Calculated properties

Ru<sub>4</sub>Ge<sub>3</sub>Pb (space group #146) / DFT-PBEsol / cell volume per atom: 15.2 Å³/atom
SnO<sub>2</sub> (space group #122) / DFT-r2SCAN / cell volume per atom: 22.4 Å³/atom [experiment: SnO2 (P42/mnm): volume 11.91 Å³/atom (diffraction)]
Nb<sub>4</sub>Hf<sub>3</sub>C<sub>3</sub>N<sub>4</sub> (space group #8) / DFT-r2SCAN / cell volume per atom: 11.4 Å³/atom
GaCuO<sub>2</sub> (space group #33) / SevenNet-0+D3(BJ) (machine-learned potential) / cell volume per atom: 11.9 Å³/atom [experiment: volume 11.90 Å³/atom (293 K, diffraction)]